Computed values

According to PET-OMat-S (machine-learned potential), ZnZr (P$\bar{3}$m1) has a mean atomic volume of 20.1 A^3/atom. As measured, ZnZr (Pm-3m) has a volume of 18.56 Å³/atom (diffraction).

According to r²SCAN, PbB$_{2}$Se$_{3}$S (C2) has a mean atomic volume of 21.6 A^3/atom.

At the HSE level, Mg$_{3}$RuGa$_{3}$Ge$_{2}$ (P$\bar{6}$2m) shows a mean atomic volume of 17.3 A^3/atom.

According to r²SCAN+rVV10, TaTiCo$_{6}$ (P4/mmm) has a mean atomic volume of 11.3 A^3/atom.